Calculated properties

1. monoclinic ferrocene (C10H10Fe), at 4 GPa: r²SCAN+D3(BJ) (remark: without LO-TO splitting) highest-frequency Γ mode without LO–TO splitting 3305 cm⁻¹ [experiment: C10H10Fe (P21/c) at ambient pressure: highest zone-centre phonon 3101 cm⁻¹ (single crystal, 295 K, ATR-FTIR)]
2. Ti2ReS3Se3 [Cm]: rVV10 enthalpy of formation -0.90 eV per atom
3. C10H2F2O2S2 [C2/c]: DFT-LDA calculated minimum direct energy gap 1.036 eV
4. CdClI [Cm], Cm-type order, 50% pairs of dissimilar atoms: r²SCAN+D3(BJ) V/N 30.3 Å³ per atom
5. V6ReMn [Cmmm]: DFT (r2SCAN) V/N 13.0 Å³ per atom
6. Ta4RhIn [I422]: DFT (r2SCAN) DOS within ~0.2 eV of E_F 0.905 states/eV per atom
7. iron indium sulfide [I-4]: MACE-MPA-0 (machine-learned potential) V/N 25.1 Å³ per atom
8. zinc gallium selenide [R3m]: r²SCAN+D3(BJ) density ρ 5.362 g cm⁻³, mean nearest-neighbour distance 2.433 Å, unit-cell parameter a 3.849 Å, c lattice constant 37.70 Å, mean radius of the first coordination shell around the gallium site 2.542 Å [experiment: ZnGa2Se4 (tetragonal): density 5.215 g/cm³ (calculated from X-ray cell)]
9. Co5Al7 [Amm2], +3% [100]/[010] shear strain: MEAM (force field) E_strain 4.177 meV per atom, τ 3.402 GPa
10. Ti2Mn3Au [P6_3/mmc]: MACE-MPA-0 (machine-learned potential) single-crystal elastic constant C44 51.91 GPa, ν_VRH 0.353, polycrystalline longitudinal elastic wave velocity v_l 4.885 km/s, transverse acoustic velocity v_T in polycrystalline form 2.327 km/s, Debye characteristic temperature from elastic data 321.9 K
11. C3H5NTe2 [P-1], at 2 GPa: r²SCAN+D3(BJ) harmonic average of the effective mass of holes over crystal directions 1.262 m₀
12. Na2SnCl4 [Cmmm], fixed Na2SnBr4 cell: hybrid DFT (HSE06) calculated minimum direct energy gap 4.101 eV, harmonic average of the effective mass of holes over crystal directions 2.567 m₀
13. SrZrNi2Sb2 [R3m]: WC (remark: doubtful: it includes the strain energy of another functional's geometry) enthalpy of formation -0.71 eV per atom
14. CdSnSTe [P4/mmm]: PET-MAD-S 1.6 (machine-learned potential) V/N 26.6 Å³ per atom
15. silicon disulfide [P-3m1], fixed SiSe2 cell: mBEEF E_onset (α = 10 μm⁻¹) 3.886 eV, R(589 nm) 20.57 %, 589 nm refractive index 2.660, optical constant k at λ = 589 nm 0.000, 193 nm refractive index 3.015, optical constant k at λ = 193 nm 2.155
16. La2Au6Al [P-3m1]: optB88-vdW enthalpy of formation -0.70 eV per atom
17. C16H14IN3Te2 [P1]: r²SCAN+rVV10 (remark: doubtful: the cell isn't fully relaxed) enthalpy of formation 0.07 eV per atom
18. β-tungsten, +1% [111] uniaxial strain: OFR2 (remark: doubtful: the average over energy may be far from the value at the Fermi level itself, and can even change the other way) DOS within ~0.2 eV of E_F 0.353 states/eV per atom
19. ScTiTa2O8 [P2], fixed LuScTa2O8 cell: DFT (r2SCAN) largest on-site spin moment 0.858 Bohr magnetons
20. C6H4BrNO [P21], at 8 GPa: r²SCAN+D4 V/N 8.9 Å³ per atom [experiment: C6H4BrNO (P21) at ambient pressure: volume 11.84 Å³/atom (100 K, diffraction)]
21. KHgTlCl6 [P312]: PET-OMAD-S (machine-learned potential) Voigt–Reuss–Hill shear modulus 3.09 GPa, Hill-averaged Young's modulus 8.64 GPa, single-crystal elastic constant C11 29.59 GPa, single-crystal elastic constant C12 20.47 GPa, single-crystal elastic constant C13 10.34 GPa, single-crystal elastic constant C33 11.51 GPa
22. Fe4Co2PtNi3 [Amm2], at 6 GPa: DFT (PBEsol) DOS within ~0.2 eV of E_F 0.814 states/eV per atom, spin polarization around the Fermi energy -32.13 %, largest on-site spin moment 2.652 Bohr magnetons
23. TiIrSi [Pnma], uniaxial [001] strain of +1%, laterally clamped: DFT (PBEsol) calculated bandgap energy 0.00 eV
24. Ca4Mg2As2BiSb [Cm], +1% [001] uniaxial strain: SevenNet-0 (machine-learned potential) V/N 28.8 Å³ per atom
25. TiSn3S6Se2 [C2], -1.6% biaxial strain in the (100) plane: PET-OMat-S (machine-learned potential) V/N 23.9 Å³ per atom
26. Co2AgNi5 [P2], +1.5% (001) biaxial strain: EAM (force field) E_strain 4.262 meV per atom, average in-plane stress (tensile positive) 3.625 GPa
27. orthorhombic potassium aluminate, +1.6% (001) biaxial strain, out-of-plane dimension fixed: DFT (r2SCAN) m_e* 0.43 m₀
28. TaTi4S7Se3 [P3m1]: MS0 calculated bandgap energy 0.00 eV
29. ordered Hf0.5Ti0.5SSe [P2/m]: r²SCAN+rVV10 (remark: doubtful: it includes the strain energy of another functional's geometry) enthalpy of formation -1.57 eV per atom
30. AgGe2Te3 [C2/c], -2% biaxial strain in the (010) plane: CHGNet 0.3.0 (machine-learned potential) V/N 26.4 Å³ per atom
31. PtAg2CuAl4 [P3m1]: PET-OMat-S (machine-learned potential) enthalpy of formation -0.32 eV per atom
32. ordered Sr1.5Ca0.5Au3Ag [F222], at 0.5 GPa: CHGNet 0.3.0 (machine-learned potential) V/N 25.2 Å³ per atom